Calculated properties

HSE gives tetragonal Zn2HgMgS4 (space group I-4) a calculated VBM–CBM gap of 2.59 eV.

DD-r2SCANH with spin-orbit coupling gives orthorhombic BiLa3Se6 (space group Cmc21) a calculated VBM–CBM gap of 1.97 eV.

PBEsol+U, on the structure from r2SCAN+U gives β-FeMoO4 (space group C2/m) an ε_inf of 4.39.

the Boltzmann equation for a metal (r2SCAN, scaled by Ziman's formula, with PBEsol's spin-orbit correction) gives tetragonal Al3Os2 (space group I4/mmm) a phonon contribution to the resistivity at 77 K from Ziman's formula with the r2SCAN functional and any spin-orbit coupling (SOC) correction of 3.02 uOhm cm.

r2SCAN+U with independent particles and HSE06's gap predicts that cubic V2TiO4 (space group Fd-3m) (gap: HSE06, wavelength: 589, thickness: 50) has a linear absorption coefficient at a wavelength of 589 nm of 0.00 per μm, a photovoltaic efficiency limit for an absorber thickness of 50 nm of 13.2 % and an ion-clamped dielectric constant within the independent-particle approximation (IPA) of 6.14.

Boltzmann equation in r2SCAN predicts that tetragonal GaZn2AgSe4 (space group I-42m) has a relative coherence contribution to the lattice thermal conductivity at 300 K (BTE, r2SCAN) of 3.87 %, a ratio of largest to smallest principal lattice thermal conductivity at 300 K from the phonon Boltzmann equation at the r²SCAN level of 1.06, a worst-direction phonon thermal conductivity kph at 300 K (Boltzmann transport, r2SCAN) of 3.01 W m⁻¹ K⁻¹, an average phonon broadening relative to mode frequency at 300 K from the BTE with the r2SCAN functional of 2.14 % and an orientationally averaged κ_lat at 300 K from r2SCAN of 3.1 W m⁻¹ K⁻¹.

r²SCAN gives tetragonal USc2O6 (space group P42/mnm) a shear modulus of 72 GPa and an E of 190 GPa.

r²SCAN predicts that hexagonal tantalum disulphide (TaS2) (space group P63/mmc) has a mean atomic volume of 20.5 A^3/atom. In experiments on it, the volume is 19.18 Å³/atom (diffraction).

r2SCAN+rVV10 gives orthorhombic Ta3MnSe8 (space group Imm2) a calculated VBM–CBM gap of 0.00 eV.

HSE gives monoclinic V2ScO6 (space group Cm) (temperature: 300) a fraction of the scattering of heat-carrying phonons arising from four-phonon (4ph) processes in an HSE06 Boltzmann transport calculation at 300 K of 10.8 % and a Λ50 at 300 K (phonon BTE, HSE06) of 4.8 nm.

r²SCAN predicts that hexagonal ZnCaSi (space group P63/mmc) has a ΔEf of -0.51 eV atom⁻¹.

r²SCAN predicts that rhombohedral barium carbodiimide (BaCN2) (space group R-3c) has a calculated density of 3.67 g/cc, an energy relative to competing phases of 52 meV/atom and a cohesive energy of the solid of 5.69 eV atom⁻¹. In the lab, BaCN2 (orthorhombic, Pn21a or Pnma) shows a density of 3.11 g/cm³ (single crystal, X-ray density, X-ray diffraction).

r²SCAN gives monoclinic MgSr2TeO6 (space group C2/m) a total magnetic moment per atom of 0.00 Bohr magnetons per atom.

r²SCAN predicts that C15 W2Zr has a total magnetic moment per atom of 0.00 Bohr magnetons per atom.

r²SCAN predicts that Gd2MoO6 (space group C2/c) has a phonon MFP at 50% of cumulative κL at 300 K from the Boltzmann transport equation with r2SCAN of 26.4 nm, a Γ_4ph/Γ_total of heat-carrying phonons at 300 K (r2SCAN, BTE) of 4.7 % and a r2SCAN isotope effect P = (κ_pure − κ_nat)/κ_nat on the lattice thermal conductivity at 300 K of 0.35 %.

Meep, on r2SCAN gives trigonal Cu2PtSc3 (space group P-3m1) an extinction ratio of the wire-grid polariser at a wavelength of 248 nm of 35.4 dB and a TM transmittance of the wire-grid polarizer at 248 nm of 44 %.

r2SCAN+rVV10 predicts that 1T'-TaTe2 (space group C2/m) has a mean atomic volume of 26.7 A^3/atom. Measurements on it find a volume of 26.32 Å³/atom (diffraction).

an independent-particle absorption spectrum (r2SCAN, shifted to HSE06's gap) predicts that Sc2CdS4 thiospinel (gap: HSE06, wavelength: 589, thickness: 500) has a calculated absorption onset relative to the band gap of 0.19 eV, a n at 589 nm of 2.69 and a Δn(589 nm) of 0.000.

r²SCAN predicts that rhombohedral Pd3Se2 (space group R32) has a r2SCAN electron-phonon resistivity at 300 K in the lowest-resistivity direction, including any SOC correction of 25.50 uOhm cm.

r2SCAN+U+rVV10 gives hexagonal chromic bromide (CrBr3) (space group P63/mcm) a Γ_4ph/Γ_total of heat-carrying phonons at 300 K (r2SCAN+U, BTE) of 24.4 % and a thermal-conductivity-weighted median phonon mean free path Λ50 at 300 K (Boltzmann transport, r2SCAN with Hubbard U) of 27.8 nm.

HSE06, with r2SCAN's spin-orbit correction gives Li3BiO4 (space group Pmn21) a calculated bandgap of the photodiode absorber of 2.99 eV.

r²SCAN gives orthorhombic Sc4AsSe2 (space group Cmcm) a second-highest principal plasma energy divided by the highest of 0.90, a fraction of incident solar radiation absorbed by a flat surface of 51 %, a visible light transmittance of a film 200 nm thick of 0.00 %, a negative of the ratio of the real to the imaginary part of the permittivity at 555 nm of 0.03, an optical reflectance for 555 nm light of 42 % and a polarization contrast in reflectance at 555 nm of 14 points.

revTPSS gives orthorhombic CrYB4 (space group Pbam) a ΔEf of -0.73 eV atom⁻¹.

LDA predicts that NiAs-type titanium monoantimonide (space group P63/mmc) has a mean atomic volume of 20.7 A^3/atom. Experimentally, it has a volume of 22.91 Å³/atom (diffraction).

r²SCAN predicts that Nb4GeC2 (space group Cmcm) has a lowest principal resistivity ρ_min at 300 K (phonon scattering only) of 38.41 uOhm cm.

r2SCANh predicts that orthorhombic Ga2BaO3S (space group Imm2) has a calculated VBM–CBM gap of 4.35 eV.

phonons alone in r2SCAN, at 300 K predicts that rhombohedral Ca2As (space group R-3m) (spin-orbit: if heavy) has a phonon-limited electrical resistivity at 300 K (r2SCAN, including any spin-orbit correction) of 132.50 uOhm cm and a r2SCAN electron mean free path at 300 K, including any spin-orbit correction of 3.0 nm.

r2SCAN+U predicts that monoclinic Fe2P3O10(011) surface (space group P21/m) has a specific surface energy of 0.78 J/m2.

r²SCAN predicts that rhombohedral Zr2BS (space group R-3m) has an rms Fermi velocity of 7.08 10⁵ m/s, a plasma frequency for light polarized along a of 5.67 eV, a plasma frequency ωp along b of 5.67 eV and a ħω_p,c of 2.91 eV.

r²SCAN gives hexagonal Hg3Li (space group P63/mmc) a hyperbolic bandwidth of 0.00 eV, a perceptual lightness L* of 89.6, a second-highest principal plasma energy divided by the highest of 0.81, a fraction of incident solar radiation absorbed by a flat surface of 25 %, a visible light transmittance of a film 200 nm thick of 0.00 % and a negative of the ratio of the real to the imaginary part of the permittivity at 555 nm of 1.17.

r²SCAN gives Na3MoO3F3 (space group R3) a ΔEf of -2.64 eV atom⁻¹.

r²SCAN gives trigonal Ti2GeO6 (space group P-31m) a shear modulus of 142 GPa and an E of 357 GPa.